HSE06 run on Sr2Pd3O8 (space group R-3m) finished: calculated least direct gap = 2.54 eV, calculated band gap with spin-orbit coupling = 2.43 eV, density = 5.77 g/cm³, energy above competing phases = 18 meV/atom
HSE06 run on monoclinic zirconium titanate (space group P2/c) finished: calculated least direct gap = 5.09 eV; vs expt.: ZrTiO4 (alloy, Pbcn): band gap 3.65 eV (diffuse reflectance at room temperature)
HSE06 run on SnO2 (space group Pbca) finished: calculated least direct gap = 3.08 eV; vs expt.: SnO2 (rutile, P42/mnm): band gap 3.7 eV (0 K)
r²SCAN run on orthorhombic sodium cuprate(III) (space group Pnnm) finished: calculated least direct gap = 1.70 eV
HSE06 run on orthorhombic La2CuSbSe5 (space group Pnma) finished: calculated least direct gap = 1.15 eV
HSE06 run on LiInS2 (space group P3m1) finished: calculated least direct gap = 3.44 eV; vs expt.: LiInS2 (orthorhombic wurtzite-type (beta-NaFeO2 type), Pna21): band gap 3.72 eV (single crystal, 80 K, optical absorption edge)
PBEsol run on orthorhombic PbThTeO6 (space group P212121) finished: calculated least direct gap = 2.69 eV
HSE06 run on β-lithium metagallate finished: calculated least direct gap = 5.09 eV, density = 4.18 g/cm³, energy above competing phases = -100 meV/atom; vs expt.: band gap 5.6 eV (powder, optical band gap), density 4.19 g/cm³ (orthorhombic, class 2mm)
HSE06 run on orthorhombic KAuS (space group Pnma) finished: calculated least direct gap = 3.04 eV, calculated band gap with spin-orbit coupling = 2.75 eV
HSE06 run on Be2GeO4 (space group P21/c) finished: calculated least direct gap = 6.62 eV
r2SCANh run on rhombohedral calcium carbodiimide (space group R-3m) finished: calculated least direct gap = 5.50 eV, density = 2.30 g/cm³; vs expt.: density 2.29 g/cm³ (trigonal, 293 K)
HSE06 run on tetragonal Pb3SeS2 (space group I4/mmm) finished: calculated least direct gap = 0.80 eV
HSE06 run on Cu3HfTe3I (space group R3m) finished: calculated least direct gap = 2.26 eV
PBE0 run on calcite-type aluminium orthoborate (space group R-3c) finished: calculated least direct gap = 8.87 eV, density = 3.61 g/cm³, energy above competing phases = 24 meV/atom
HSE06 run on rhombohedral Ba6V4SeS15 (space group R3c) finished: calculated least direct gap = 2.45 eV
HSE06 run on monoclinic Be2Ge3O8 (space group P21/c) finished: calculated least direct gap = 4.81 eV, calculated band gap with spin-orbit coupling = 4.81 eV